BaSrHfTiO₆ in Pmmm, -2% uniaxial strain along [001] by AM05+U → calculated lowest direct bandgap 2.590 eV
Al2PAs in Cm, at 1.5 GPa by GFN1-xTB (tight binding) → volume per atom 21.0 Å^3/atom
YSc₂N₃ in P4/mmm by DFT-PBEsol (remark: doubtful) → c44 145.5 GPa, isotropic Poisson ratio (VRH) 0.199, polycrystalline P-wave velocity 8.818 km s⁻¹, v_t (polycrystal) 5.407 km s⁻¹, Debye temperature derived from elastic moduli 770.6 K
SiO2 in P6222, +0.75% uniaxial strain along [1-100] by DFT-PBEsol → volume per atom 13.9 Å^3/atom [expt.: unstrained SiO2 (P6222): volume = 13.23 Å³/atom (diffraction)]
orthorhombic dicalcium silicide in Pnma, -3% uniaxial strain along [010] by WC → volume per atom 26.6 Å^3/atom
SnGeSe₂ in Pmc2₁, +2% uniaxial strain along [100], other dimensions held by rev-vdW-DF2 → m_h* (harmonic average over directions) 0.392 m_e, strain energy per atom 2.147 meV/atom, σ (uniaxial, tension positive) 1.412 GPa
Sn₃Ge₃N₈ in Imm2 by r2SCAN+D3(BJ)-ATM → lowest q = 0 optical phonon frequency ν_opt (minus sign if imaginary) 112.7 cm^-1
cubic BaTiO3 in Pm-3m by DFT-PBEsol → lowest q = 0 optical phonon frequency ν_opt (minus sign if imaginary) -197.3 cm^-1